Computed values

Y3Ga5O12 (YGG) (Ia-3d) / r2SCAN / volume 11.6 Å³/atom; vs measured: volume = 11.55 Å³/atom (diffraction)
Heusler GaFeCo2, single point on the r2SCAN geometry / RPA (remark: from ferromagnetic hcp Co) / formation energy -0.24 eV/atom; vs measured: formation enthalpy = -103.2 kJ/mol (powder, 298 K, high-temperature direct synthesis calorimetry)
CdI2-type iron diiodide, r2SCAN+U+rVV10 relaxed structure / G0W0@r²SCAN with spin-orbit coupling / calculated band gap 1.39 eV
cubic SrTiO3 (Pm-3m) / LDA / isotropic shear modulus 126 GPa / isotropic Young's modulus 312 GPa / isotropic Poisson's ratio 0.242 / elastic constant C11 384 GPa / elastic constant C12 111 GPa / elastic constant C13 111 GPa; vs measured: shear modulus = 115 GPa, Young's modulus = 267 GPa, Poisson's ratio = 0.226 (perovskite, cubic, 298 K, Hill average of single-crystal constants, ultrasonic pulse), C11 = 315.6 GPa (cubic, single crystal, 298 K), C12 = 100.64 GPa (cubic, single crystal, 298 K)
trirutile zinc antimonate / B3LYP / calculated least direct gap 2.74 eV; vs measured: band gap = 3.38 eV (tri-rutile, single crystal, optical absorption)
MnP-type platinum monogermanide (Pnma) / LAK / lattice constant a 5.876 Å / lattice constant b 3.743 Å / lattice constant c 6.233 Å; vs measured: a = 5.719, b = 3.697, c = 6.084 Å (diffraction, on the paper's own axes)
NbI5 (niobium(V) iodide) (P-1) / BEEF-vdW / formation energy -0.44 eV/atom; vs measured: NbI5 (phase not stated): formation enthalpy = -270.7 kJ/mol (298 K)
tetragonal sodium tetrathioantimonate / r²SCAN+D3 (remark: without LO-TO splitting) / highest zone-center phonon frequency 396 cm-1
K2Si2O5 (dipotassium disilicate) (Cc) / vdW-DF-cx / volume 15.3 Å³/atom; vs measured: volume = 15.15 Å³/atom (150 K, diffraction)
perovskite KCuF3 (I4/mcm) / optB86b-vdW (remark: without LO-TO splitting) / highest zone-center phonon frequency 466 cm-1
A15 SnV3 / vdW-DF3-opt2 / net magnetic moment 0.00 μB/atom
rock-salt rubidium chloride / r²SCAN+D3 / calculated least direct gap 5.63 eV; vs measured: band gap = 8.5 eV (rock salt, mostly low-temperature values)
Sr2PbO4-type dicadmium stannate / PBEsol / volume 12.6 Å³/atom; vs measured: volume = 12.51 Å³/atom (diffraction)
Cu3Ba2NaS5 (C2/m) / r2SCAN / formation energy -1.18 eV/atom
In2BaO4 (P21/c) / PBEsol / lattice constant a 10.395 Å / lattice constant b 5.833 Å / lattice constant c 14.416 Å / cell angle β 109.89 degrees
chalcopyrite CdGeAs2 (I-42d), on the r2SCAN+rVV10 structure / CAM-B3LYP / calculated least direct gap 2.58 eV; vs measured: band gap = 0.53 eV
CsScSe2O6 (Pnma) / LAK / formation energy -1.93 eV/atom
Cs2CO3 (dicesium carbonate) (P21/c) / r²SCAN0 / calculated band gap 6.11 eV
CsAg5Te3 (P42/mnm), on the r2SCAN+rVV10 structure / DD-r²SCANH / calculated least direct gap 0.64 eV
SrBi2Nb2O9 (strontium bismuth niobium oxide) (Cmc21) / HSE06+D3 / calculated band gap 3.64 eV; vs measured: band gap = 3.43 eV (orthorhombic)
Mn2Ta Laves phase / rVV10 / lattice constant a 4.831 Å / lattice constant c 7.959 Å; vs measured: a = 4.87, c = 7.96 Å (C14)
trirutile nickel tantalate / BLYP / formation energy -2.52 eV/atom
SiI4 (silicon(IV) iodide) (Pa-3) / PBE / volume 56.5 Å³/atom; vs measured: volume = 42.98 Å³/atom (diffraction)
Ga2Y (P6/mmm) / r2SCAN / lattice constant c 4.138 Å; vs measured: a = 4.217, c = 4.111 Å (AlB2 type)
PbHfO3 (Pbam) / PBE0 / elastic constant C33 257 GPa / elastic constant C44 78.5 GPa / elastic constant C66 84.1 GPa
Rh2Y (Fd-3m), single point on the r2SCAN geometry / RPA / formation energy -0.72 eV/atom; vs measured: formation enthalpy = -196.2 kJ/mol (powder, direct synthesis calorimetry at 1473 K)
BiMg2VO6 (Pnma) / HSEsol / calculated band gap 4.60 eV
half-Heusler BiPdEr / revPBE / formation energy -0.91 eV/atom
IrEuGe3 (I4mm) / r²SCAN0 / bulk modulus 104 GPa; vs measured: bulk modulus = 101.4 GPa (powder, synchrotron XRD in neon)
sillenite Bi12GeO20 / revPBE+D3 / elastic constant C33 126 GPa / elastic constant C44 27.4 GPa / elastic constant C66 27.4 GPa; vs measured: C44 = 25.5 GPa (cubic, single crystal)
rhombohedral tetracesium lead hexabromide / optB88-vdW / volume 42.1 Å³/atom; vs measured: volume = 42.84 Å³/atom (diffraction)
wurtzite-stannite copper cadmium germanium sulfide (Pmn21) / AM05 / volume 19.5 Å³/atom; vs measured: volume = 19.85 Å³/atom (diffraction)